C13H12N2O2 [P-1] (at p = 3 GPa) was studied in PET-OMat-S+D3(BJ) (machine-learned potential), where its frequency of the lowest Γ-point optical mode (negative values denote imaginary frequencies) equals 56.31 cm⁻¹. Within r2SCAN, Zn2CuGaSe4 [Fmm2] is found to have an a-axis lattice constant of 7.979 angstrom, a b of 7.979 angstrom, a lattice constant c of 11.20 angstrom, a calculated density of 5.401 g/cm³ and an average nearest-neighbor distance of 2.427 angstrom. Ga2SeTe2 [Imm2] (uniaxial strain ∥ [100]: +2.25%) was studied in r2SCAN, where its conduction-band effective mass equals 0.16 m₀. AsTe [C2/c] (at p = 3 GPa) was studied in rev-vdW-DF2, where its volume equals 26.6 Å³ per atom. Within PBEsol, Nb4ZrFe5 [P4/mmm] (at p = 6 GPa) is found to have a volume of 13.8 Å³ per atom. Within WC, Cu2HgSiSeTe3 [Cc] is found to have a DOS within ~0.4 eV of E_F of 0.333 states/eV per atom. Measurements on SrCuSF (P4/nmm) find a volume of 16.94 Å³/atom (diffraction). Within OFR2, SrCuSF [P4/nmm] is found to have a volume of 16.4 Å³ per atom. La4CuAg5 [Amm2] was studied in PBEsol, where its Debye temperature (elastic) equals 168.2 K. Sc2VAsO8 [I-4] (uniaxial strain ∥ [001]: -1%) was studied in LDA (remark: doubtful), where its harmonic mean of the directional hole effective masses equals 2.510 m₀. Hg5SSeTe3 [R3m] was studied in Stillinger-Weber (force field) (remark: without LO-TO splitting), where its top zone-centre optical mode equals 319 cm⁻¹. Within LDA, Cr8Pt [I4/mmm] is found to have a DOS within ~0.2 eV of E_F of 1.107 states/eV per atom. Within r2SCAN+SOC, Au4AgSb [Cmmm] is found to have a DOS within ~0.2 eV of E_F of 0.310 states/eV per atom. Within B3LYP, Rb2NaBi [P63/mmc] is found to have a calculated energy gap of 0.78 eV. Within rVV10, Sn6H14O5 [C2] (at p = 3 GPa) is found to have a harmonic mean of the directional hole effective masses of 0.957 m₀. Within r2SCAN, AgHg2GaS4 [I-42m] is found to have a Hill shear modulus of 17.11 GPa, a Young's modulus E in the Hill approximation of 47.07 GPa, a single-crystal elastic constant C11 of 77.97 GPa, a single-crystal elastic constant C12 of 56.92 GPa and a single-crystal elastic constant C13 of 55.99 GPa. rhodochrosite (MnCO3) was studied in r2SCAN (remark: doubtful), where its harmonic mean of the directional hole effective masses equals 3.507 m₀. MnNi2Bi3S6 [C2/m] was studied in PBEsol, where its DOS within ~0.4 eV of E_F equals 0.645 states/eV per atom, its spin polarisation in the vicinity of the Fermi level equals -26.10 % and its maximum site-projected spin moment equals 2.135 μB. SrZrSbPO8 [Cm] was studied in MS2 (remark: doubtful: it includes the strain energy of another functional's geometry), where its enthalpy of formation equals -2.46 eV/atom. 1T-TiTe2 [P-3m1] (-1% biaxial strain in the (11-20) plane) was studied in LDA, where its DOS within ~0.2 eV of E_F equals 0.508 states/eV per atom and its avg. Fermi velocity v_F equals 4.071 10⁵ m/s. RbInBiH [R3m] was studied in RPA@r2SCAN, where its enthalpy of formation equals -0.26 eV/atom. Within PET-OMat-S+D3(BJ) (machine-learned potential), Ruddlesden-Popper Sr2TiO4 [I4/mmm] (+3% shear strain between [110] and [001]) is found to have a strain-induced change in total energy of 2.808 meV per atom and a shear component of the stress tensor of 2.170 GPa. Pb2Hg4SSe5 [P3m1] was studied in r2SCAN, where its volume equals 31.9 Å³ per atom. NaCa2Ga4 [Immm] (-0.75% biaxial strain in the (100) plane) was studied in r2SCAN, where its a-axis lattice constant equals 3.992 angstrom, its b equals 4.352 angstrom, its lattice constant c equals 19.08 angstrom, its calculated density equals 3.827 g/cm³, its average nearest-neighbor distance equals 2.779 angstrom and its minimum first-shell distance around Ca equals 3.093 angstrom. Within HSE06, NaCu2VS4 [P-42m] is found to have an enthalpy of formation of -0.86 eV/atom. Within PBEsol, RaO [P63mc] is found to have a bulk modulus B_0 of 38 GPa. In experiments on TaN (P-6m2), the volume is 10.78 Å³/atom (diffraction). Within TPSS, theta-TaN [P-6m2] is found to have a volume of 10.9 Å³ per atom. Mg3MnO4 [Cmmm] was studied in HSE06 (remark: not the ground state), where its magnetization M equals 0.62 μB/atom. Within r2SCAN-L, TiMn2Ga [Fm-3m] (in the TiRu2Ga lattice) (remark: doubtful) is found to have a magnetization M of 0.79 μB/atom. FeCo4Pt8 [C2/m] (at 8 GPa) was studied in r2SCAN (remark: doubtful: the average over energy may be far from the value at the Fermi level itself, and can even change the other way), where its DOS within ~0.4 eV of E_F equals 0.719 states/eV per atom. C5As4 [R3c] (at p = 2 GPa) was studied in LDA, where its volume equals 12.6 Å³ per atom. Within DD-r2SCANH, CH7N7O4 [Pc] is found to have a calculated min. direct gap of 6.199 eV. Hg4MnSe4Te [I-4] was studied in HSE06, where its volume equals 29.8 Å³ per atom.